First-principles data

formula, space group, system, theory, remark, result, lab value
GaIn₂NSb₂, "P3m1, trigonal", "(112̄0) facet, 6.2 Å thick film", hybrid DFT (HSE06), doubtful: this k-mesh is coarse for a metal, EA 4.36 eV, -
Ga₂Ni₅Sb, "I4/mmm, tetragonal", -, DFT (r2SCAN), "doubtful: the average over energy may be far from the value at the Fermi level itself, and can even change the other way", DOS within ~0.2 eV of EF 0.522 states/eV per atom, -
Sn₂Hf₃Se₅Te₅, "P1, triclinic", "neutral interstitial Se, pure-element reservoirs, 30-atom supercell", HSE06+D3(BJ), doubtful: it includes the strain energy of another functional's geometry, formation enthalpy 0.33 eV, -
Cu₂CaSi, "P6₃/mmc, hexagonal", "(101̄0) facet, 10.5 Å thick film", PET-OMAD-S (machine-learned potential), -, surface energy 1.42 J m-2, -
YPd6Al, P4/mmm, "neutral Y-on-Pd antisite (next to 8 Pd and 4 Y), 32-atom cell, from the pure elements", PET-OMat-S (machine-learned potential), -, formation enthalpy 0.68 eV, -
Ag₃KTe₂, "C2/m, monoclinic", -, DFT (PBEsol), -, cell volume per atom 26.6 Å³ per atom, volume = 27.66 Å³/atom (diffraction)
Sn₂Ge₂S₃Se₅, "P3m1, trigonal", "substitutional Al on the Sn site (next to 6 Se), 1 in every 6 substituted", r²SCAN+D3(BJ), -, substitutional energy -0.74 eV, -
AgSbS, "Pnma, orthorhombic", "(100) facet, 18.5 Å thick film", r²SCAN+D3(BJ)-ATM, -, computed band gap Eg 0.40 eV, -
Sn₂ZnMgAs₄, "I4̄, tetragonal", "substitutional Pb on the Sn site (site 1 of 2), 1 in every 10 substituted", DFT (PBEsol), -, substitutional energy 0.69 eV, -
Ni2CuAl4, R-3m, -, MACE-MPA-0 (machine-learned potential), -, G_Hill 66.98 GPa; Hill-averaged Young's modulus 172.2 GPa; elastic modulus C11 239.4 GPa; elastic modulus C12 97.81 GPa; elastic modulus C13 72.16 GPa; elastic modulus C33 244.5 GPa, -
BiYLaTe, "R3m, rhombohedral", "neutral Bi antisite on the Y site, 52-atom supercell", hybrid DFT (HSE06), -, DOS within ~0.4 eV of EF 0.358 states/eV per atom, -
CaKBr₃, "R3̄, rhombohedral", -, DFT (PBEsol), -, heat of formation -2.06 eV atom⁻¹, -
ZrFe4P2, P42/mnm, "neutral P vacancy, 28-atom cell, from the pure elements", hybrid DFT (HSE06), doubtful: it includes the strain energy of another functional's geometry, formation enthalpy 2.75 eV, -
Pd₃Te₂, "Cmcm, orthorhombic", -, DFT (PBEsol), -, DOS within ~0.2 eV of EF 0.578 states/eV per atom, -
Sc2ZrCoCu2Al3, Amm2, "(010) surface, 5.7 Å film", HISS, -, work function φ 3.12 eV, -
Au₃Pd₈, "C2/m, monoclinic", -, r²SCAN+rVV10+SOC, -, DOS within ~0.4 eV of EF 1.336 states/eV per atom, -
Zr3Cr2N5, C2/m, "(100) surface, 13.1 Å film", HSE12s, -, computed band gap Eg 0.00 eV, -
Ag₅Au₆Ge, "Immm, orthorhombic", "(001) facet, 18.3 Å thick film", r²SCAN+SOC, doubtful: it includes the strain energy of another functional's geometry, surface energy 1.07 J m-2, -
WAlO4, C2/m, -, hybrid DFT (HSE06), -, computed maximum gap around the Fermi energy 2.364 eV; computed occupied-unoccupied gap 2.364 eV, -
ZrTa2NbN4, P4mm, -, DFT (PBEsol), -, DOS within ~0.4 eV of EF 0.380 states/eV per atom, -
Rh₂SrSiGe, "P4/nmm, tetragonal", "(110) facet, 4.2 Å thick film", r²SCAN+SOC, doubtful: it includes the strain energy of another functional's geometry, surface energy 1.13 J m-2, -
AgMo₃, "Cmmm, orthorhombic", -, r²SCAN+rVV10, -, DOS within ~0.2 eV of EF 0.628 states/eV per atom; Fermi velocity averaged over the Fermi surface 6.039 10⁵ m/s, -
Rb₂SiH₅F, "I4mm, tetragonal", -, DFT (r2SCAN), -, heat of formation -0.79 eV atom⁻¹, -
CaRhBi2, P4/nmm, "(100) surface, 9.0 Å film", DFT (PBEsol), -, surface energy 0.64 J m-2, -